formula, symmetry, system, theory, remark, result, experimental value
Zn3Mo2O9, P21/m, "Be substituting for Zn (site 3 of 3), 1 in 6", PBE0, -, calculated largest spacing between adjacent energy levels near the Fermi level 5.667 eV; calculated E_gap (HOMO-LUMO) 5.667 eV, -
CrB-type niobium monoboride, -, "Mg dopant on a Nb site, 1 in 14", HSE06 hybrid DFT, -, ΔE_sub 2.83 eV, -
GeSi4, I41/amd, "(001) surface, 13.7 Å film, hydrogen-capped", r2SCAN meta-GGA, -, electron affinity (EA) 3.87 eV, -
intermetallic TaW4Mo4, -, "thin (100)-oriented layer, about 10 Å thick (on the ordered crystal's own axes), with Cr for the outermost Mo", HSE06 hybrid DFT, -, calculated bandgap energy 0.00 eV, -
intermetallic Sc2RhGa3, P6_3/mmc, "(10-10) face, 9.1 Å film", DFT (PBEsol), -, work function 3.54 eV, -
thallium chromium iron fluoride Tl2CrFeF6, I4/mmm, -, r2SCAN meta-GGA, -, a-axis lattice constant 5.839 angstrom; lattice parameter c 8.827 angstrom, -
intermetallic Ta3Ni, Pm-3n, "Sc dopant on a Ta site, 1 in 24", r²SCAN+SOC, -, mean density of states in a window of roughly ±0.4 eV centred on EF 0.859 states/eV per atom, -
BaGeAs, P-6m2, -, r²SCAN-L, -, mean density of states in a window of roughly ±0.2 eV centred on EF 0.428 states/eV per atom; avg. Fermi velocity vF 6.684 10⁵ m/s, -
In3GaSe3S, Pm, -, r²SCAN+D4, -, calculated bandgap energy 1.05 eV, -
Zn4Hg4TeSSe6, Pm, -, HISS, -, average electron effective mass 0.09 m₀, -
CSi3, P-3m1, "neutral C on the Si site (next to 3 C), 32-atom cell, Si-rich", LAK, doubtful: it includes the strain energy of another functional's geometry, energy of formation 3.44 eV, -
intermetallic ScCu2Zn10, P-1, "neutral Zn vacancy (14-fold site), 26-atom cell", r²SCAN+D3(BJ), -, mean density of states in a window of roughly ±0.4 eV centred on EF 0.349 states/eV per atom, -
TlCrOsO6, P312, "(11-20) surface, 7.6 Å film", EV93, -, ionization potential (IP) 5.65 eV, -
intermetallic ZrIrCo, Imma, -, mBEEF, -, mean density of states in a window of roughly ±0.4 eV centred on EF 1.087 states/eV per atom, -
intermetallic Rh2NiAl, P4/mmm, -, r2SCAN meta-GGA, -, a-axis lattice constant 4.086 angstrom; lattice parameter c 3.036 angstrom, -
intermetallic TaPdZn2, P4/mmm, "neutral Pd on the Ta site, 32-atom cell, from the pure elements", HSE06 hybrid DFT, doubtful: it includes the strain energy of another functional's geometry, energy of formation -0.58 eV, -
intermetallic Pt4PdAu, P4/mmm, -, PET-MAD-S 1.6 (machine-learned potential), without LO-TO splitting, highest Γ-point phonon frequency 188 cm-1, -
In4Al2P2SbAs3, Pm, -, DFT (PBEsol), -, cell volume per atom 26.3 Å³ per atom, -
Mg2NiOS3, Amm2, -, HSE06 hybrid DFT, doubtful: it includes the strain energy of another functional's geometry, ΔEf -1.09 eV/atom, -
Cu2MgS4Si, Pmn2_1, -, RS-DDH, -, calculated largest spacing between adjacent energy levels near the Fermi level 3.186 eV; calculated E_gap (HOMO-LUMO) 3.186 eV, "band gap 3.2 eV (powder, UV/Vis/NIR diffuse reflectance)"
titanium aluminum nitride Ti2AlN, R3m, "Nb dopant on a Ti site (site 2 of 2), 1 in 14", r²SCAN+SOC, -, mean density of states in a window of roughly ±0.4 eV centred on EF 0.406 states/eV per atom, -
AlGaSeTe3Zn, P1, -, r2SCAN meta-GGA, -, transverse elastic wave velocity in the polycrystal 2.124 km/s; Debye characteristic temperature from elastic data 228.1 K, -
intermetallic PtCu2, P-3m1, "(11-20) face, 5.3 Å film", PET-OMat-S (machine-learned potential), -, γ_surf 1.80 J m⁻², -
intermetallic NiIn2, Fddd, "(100) face, 7.9 Å film", HSE12, doubtful: it includes the strain energy of another functional's geometry, γ_surf 0.83 J m⁻², -
intermetallic Ti3Ru2, P4/mmm, "(110) face, 4.3 Å film", MACE-MPA-0 (machine-learned potential), -, γ_surf 2.09 J m⁻², -
Ti6Co7, R-3m, -, MACE-MPA-0 (machine-learned potential), -, cell volume per atom 13.1 Å³ per atom, -
SSb3ScSe4Te, Pm, -, HSE06+D3, -, cell volume per atom 27.6 Å³ per atom, -
strontium zirconium ruthenium oxide Sr3Zr2RuO9, P4/mmm, "Y dopant on a Sr site (site 1 of 2), 1 in 6", PET-OMat-S (machine-learned potential), -, ΔE_sub -0.13 eV, -
rubidium thorium tin sulfide Rb2ThSnS4, P2/m, "neutral S vacancy (next to 1 Sn and 2 Th), 32-atom cell, from the pure elements", rMS-RPBEl, doubtful: it includes the strain energy of another functional's geometry, energy of formation 4.03 eV, -
Sc3In2AlN6, P-3m1, "neutral Al-on-In antisite, 36-atom cell", rSCAN, -, calculated largest spacing between adjacent energy levels near the Fermi level 1.853 eV; calculated E_gap (HOMO-LUMO) 1.853 eV, -
FFeNaO4S, P-1, "N dopant on an O site (site 4 of 4), 1 in 16", HSE06 hybrid DFT, -, cell spin magnetic moment 1 μ_B; highest spin moment of any atom 4.060 μ_B, -
rocksalt titanium(IV) carbide, -, "Na dopant on a Ti site, 1 in 16", r2SCAN meta-GGA, -, a-axis lattice constant 4.350 angstrom; average distance from the impurity site to the 6 nearest atoms 2.287 angstrom; change in cell volume per atom 1.571 %, -